C5H5Br2N (Pca21, orthorhombic) (at 6 GPa) was studied in DD-RSH-CAM, where its calculated direct band gap equals 4.186 eV.

C10H4Sb2S2 (P21/c, monoclinic) was studied in HSE06+D3(BJ) (remark: doubtful), where its calculated direct band gap equals 0.909 eV.

C2H6Br5SeTa (Cmc21, orthorhombic) was studied in r2SCAN+D3(BJ), where its calculated direct band gap equals 2.265 eV.

KHCO3 (potassium bicarbonate) (P-1, triclinic) was studied in r2SCAN meta-GGA, where its calculated direct band gap equals 6.034 eV.

Within HSE06+D3, SiCl3 (R-3, rhombohedral) (ε_biax = -2.4% in the (0001) plane) is found to have a calculated direct band gap of 6.567 eV, a directionally averaged hole effective mass (harmonic mean) of 2.641 m₀, an E_strained − E_unstrained of 1.946 meV/atom and a half-trace of the in-plane stress tensor (compression negative) of -0.373 GPa.

UCu2P2O10 (C2/m) (+3% biaxial strain in the (010) plane) was studied in PBEsol+U+D3(BJ), where its calculated direct band gap equals 0.885 eV.

Within HSE06 hybrid DFT, MgHgS2 (Cm, monoclinic) (ε_biax = +1% in the (001) plane) is found to have a calculated direct band gap of 2.058 eV, an E_strained − E_unstrained of 1.055 meV/atom and a half-trace of the in-plane stress tensor (compression negative) of 0.698 GPa.

Within HSE06 hybrid DFT, CsSrSb (P63/mmc) is found to have a calculated direct band gap of 1.443 eV and a directionally averaged hole effective mass (harmonic mean) of 0.173 m₀.

Bi2AlS4I (C2/m) (+2% biaxial strain in the (001) plane, other dimensions held) was studied in LDA (VWN), where its calculated direct band gap equals 1.284 eV.

Cs2RbAsF6 (Fm-3m) (+2.4% biaxial strain in the (110) plane, other dimensions held) was studied in HSE06 hybrid DFT, where its calculated direct band gap equals 5.781 eV, its E_strained − E_unstrained equals 3.747 meV/atom and its half-trace of the in-plane stress tensor (compression negative) equals 1.373 GPa.

NaLa2O3H (Immm, orthorhombic) was studied in rVV10, where its calculated direct band gap equals 2.594 eV.

Within HSE06+D3(BJ), S2As2O9 (P21/c) (at 2 GPa) is found to have a calculated direct band gap of 6.144 eV.

Within r2SCAN50, C26H10N4 (P-1, triclinic) (at 8 GPa) (remark: doubtful: the k-mesh, or the interpolation on it, may be too coarse) is found to have a calculated direct band gap of 2.257 eV.

C16H22O8 (P-1, triclinic) was studied in r2SCANh, where its calculated direct band gap equals 3.601 eV.

CdSnO2 (Imma, orthorhombic) was studied in HSE06+D3, where its calculated direct band gap equals 1.434 eV.

C8H6Br4 (P-1) (at 2 GPa) was studied in DD-RSH-CAM+SOC, where its calculated direct band gap equals 5.441 eV.

Within PBE0, Ba2La2O5 (P21/c, monoclinic) (ε_biax = +0.75% in the (001) plane) is found to have a calculated direct band gap of 6.044 eV.

When MgBi2O6 (P42/mnm) is measured, the band gap is 1.8 eV (powder, optical band gap). Within HSE06 hybrid DFT, trirutile-type MgBi2O6 is found to have a calculated direct band gap of 0.998 eV.

Ge2Sb4SeTe7 (Pm, monoclinic) was studied in GW (G0W0 from HSE06) (remark: doubtful), where its calculated direct band gap equals 0.472 eV.

Within DD-r2SCANH, CsRbNaAs (P63mc, hexagonal) is found to have a calculated direct band gap of 1.129 eV.

AgBC4As4 (P-43m, cubic) was studied in GGA-PBEsol, where its calculated direct band gap equals 2.518 eV.

HfZr2S2Se4 (P3m1, trigonal) was studied in LAK, where its calculated direct band gap equals 1.342 eV.

Within r2SCAN0, Cu2HgSnS3Se (Cm) is found to have a calculated direct band gap of 1.405 eV.

Within HSE06 hybrid DFT, LaBi3Mo4N12 (C2, monoclinic) is found to have a calculated direct band gap of 1.894 eV.

Within HSE06 hybrid DFT, SnGeSTe (Pm, monoclinic) (uniaxially strained by -1.5% along [010]) is found to have a calculated direct band gap of 1.134 eV and a directionally averaged hole effective mass (harmonic mean) of 0.266 m₀.

Within r2SCAN0, CsPbSb (P63mc, hexagonal) (remark: doubtful: the step to a band edge, which was taken from another method's bands, may not hold here) is found to have a calculated direct band gap of 1.230 eV.

Within DFT-LDA, MgMo5Se8 (F-43m, cubic) (remark: doubtful: the gap is so narrow that the bands may be crossed or inverted) is found to have a calculated direct band gap of 0.105 eV.

Within mBJ, PdGa2F8 (C2/m, monoclinic) (at 2 GPa) is found to have a calculated direct band gap of 1.711 eV.

Within HSE06 hybrid DFT, Ca4SbSe2Cl (I4/mmm) is found to have a calculated direct band gap of 2.049 eV, a Hill-averaged shear modulus GH of 27.81 GPa, a Young's modulus (Voigt–Reuss–Hill average) of 68.23 GPa, an elastic stiffness c11 of 98.45 GPa, an elastic stiffness c12 of 17.35 GPa and an elastic stiffness c13 of 17.34 GPa.

An ultrathin sheet of SnInBiTe4 was studied in TASK, where its calculated direct band gap equals 1.111 eV.

CH3F2NOS (P-1, triclinic) (at 0.5 GPa) was studied in HSE06+D3, where its calculated direct band gap equals 7.105 eV.

Within TM, Sn6H16O4P2 (P-1) (+1.5% biaxial strain in the (100) plane, other dimensions held) is found to have a calculated direct band gap of 2.766 eV.